SeS2 (space group Pa-3); rev-vdW-DF2; DOS within ~0.4 eV of E<sub>F</sub> 0.422 states/eV per atom; energy relative to the R-3m phase 218.4 meV/atom
Mo<sub>2</sub>TiZrS<sub>8</sub> (space group P-6m2, hexagonal); rev-vdW-DF2; DOS within ~0.4 eV of E<sub>F</sub> 0.293 states/eV per atom
TaTiRuO<sub>6</sub> (space group P4<sub>2</sub>nm, tetragonal), -1% biaxial strain in the (001) plane; DFT (PBEsol); DOS within ~0.4 eV of E<sub>F</sub> 0.349 states/eV per atom; spin polarization near the Fermi level -48.89 %; maximum site-projected spin moment 0.741 μ_B; elastic strain energy 2.644 meV/atom; average of the two in-plane principal stresses (tension taken as positive) -3.587 GPa
FeCuSr<sub>2</sub>O<sub>3</sub>Se (space group P4/nmm, tetragonal); SOGGA; DOS within ~0.4 eV of E<sub>F</sub> 0.371 states/eV per atom; spin polarization near the Fermi level -65.56 %; maximum site-projected spin moment 3.480 μ_B [experimental value: ordered moment 4.07 μB (for Fe, 1.5 K, neutron powder diffraction)]
PtPdNb<sub>2</sub>Ge<sub>2</sub> (space group Pmc2<sub>1</sub>, orthorhombic); r2SCAN meta-GGA; DOS within ~0.4 eV of E<sub>F</sub> 0.567 states/eV per atom
MnPd5As (space group P4/mmm), -1% biaxial strain in the (001) plane; r2SCAN meta-GGA (remark: not the ground state); DOS within ~0.4 eV of E<sub>F</sub> 0.347 states/eV per atom; maximum site-projected spin moment 4.215 μ_B
VZr<sub>2</sub>Hf<sub>3</sub>N<sub>6</sub> (space group P3m1, trigonal), -1% biaxial strain in the (0001) plane; r2SCAN meta-GGA; DOS within ~0.4 eV of E<sub>F</sub> 0.385 states/eV per atom; elastic strain energy 4.074 meV/atom; average of the two in-plane principal stresses (tension taken as positive) -6.040 GPa
MoNb<sub>2</sub>TaS<sub>8</sub> (space group Pmm2, orthorhombic), +1% uniaxial strain along [100]; TM; DOS within ~0.4 eV of E<sub>F</sub> 0.572 states/eV per atom
Sb3InTe6 (space group R3m); rev-vdW-DF2; DOS within ~0.4 eV of E<sub>F</sub> 0.219 states/eV per atom
Re<sub>2</sub>Mo<sub>2</sub>S<sub>3</sub>Te<sub>5</sub> (space group P3m1, trigonal); DFT-LDA; DOS within ~0.4 eV of E<sub>F</sub> 0.472 states/eV per atom; maximum site-projected spin moment 0.000 μ_B
Ni<sub>7</sub>ZnAg<sub>2</sub>Ca<sub>2</sub> (space group Pm, monoclinic); DFT (PBEsol); DOS within ~0.4 eV of E<sub>F</sub> 1.030 states/eV per atom
In4GaAlN3As3 (space group Cm), at 10 GPa; HSE06 hybrid DFT; DOS within ~0.4 eV of E<sub>F</sub> 0.096 states/eV per atom
Pt<sub>4</sub>TaS<sub>7</sub>Se<sub>3</sub> (space group P3m1, trigonal), +4.5% shear strain between [1-100] and [0001]; TM; DOS within ~0.4 eV of E<sub>F</sub> 0.204 states/eV per atom
Ni<sub>3</sub>CoSi<sub>8</sub> (space group Cmmm, orthorhombic), +2.25% biaxial strain in the (010) plane, other dimensions held; vdW-DF; DOS within ~0.4 eV of E<sub>F</sub> 0.282 states/eV per atom; elastic strain energy 11.26 meV/atom; average of the two in-plane principal stresses (tension taken as positive) 5.252 GPa
Au<sub>5</sub>Os<sub>2</sub>Si (space group Pbam, orthorhombic); r2SCAN meta-GGA; DOS within ~0.4 eV of E<sub>F</sub> 0.548 states/eV per atom
Ta2WVTe8 (space group P3m1), +1.6% biaxial strain in the (0001) plane; rev-vdW-DF2 (remark: doubtful); DOS within ~0.4 eV of E<sub>F</sub> 0.550 states/eV per atom; elastic strain energy 5.056 meV/atom
TiN (space group P6<sub>3</sub>/mmc, hexagonal); MS2; DOS within ~0.4 eV of E<sub>F</sub> 0.409 states/eV per atom
Pt<sub>3</sub>CoLa<sub>2</sub>Ge<sub>4</sub> (space group P-4m2, tetragonal), no spin; r2SCAN meta-GGA; DOS within ~0.4 eV of E<sub>F</sub> 0.593 states/eV per atom
Ca<sub>4</sub>As<sub>2</sub>HBr (space group R-3m, rhombohedral), R-3m order with 20% unlike pairs; DFT (PBEsol); DOS within ~0.4 eV of E<sub>F</sub> 0.630 states/eV per atom
VZr<sub>2</sub>HfN<sub>4</sub> (space group C2, monoclinic), spins ferromagnetic; r²SCAN+rVV10; DOS within ~0.4 eV of E<sub>F</sub> 0.297 states/eV per atom; spin polarization near the Fermi level 7.70 %; maximum site-projected spin moment 1.965 μ_B
CoW<sub>4</sub>P (space group P4/mcc, tetragonal); optB88-vdW; DOS within ~0.4 eV of E<sub>F</sub> 0.519 states/eV per atom
Ni<sub>6</sub>PdPt<sub>2</sub>Mn<sub>3</sub> (space group Pmm2, orthorhombic); DFT (PBEsol); DOS within ~0.4 eV of E<sub>F</sub> 1.088 states/eV per atom; spin polarization near the Fermi level 15.03 %; maximum site-projected spin moment 3.475 μ_B
Sn<sub>2</sub>Rh (space group Cmce, orthorhombic), +2% biaxial strain in the (010) plane; DFT (PBEsol); DOS within ~0.4 eV of E<sub>F</sub> 0.384 states/eV per atom; elastic strain energy 9.804 meV/atom; average of the two in-plane principal stresses (tension taken as positive) 3.715 GPa
SrCaSe4 (space group P4/mmm); HSE06 hybrid DFT; DOS within ~0.4 eV of E<sub>F</sub> 0.285 states/eV per atom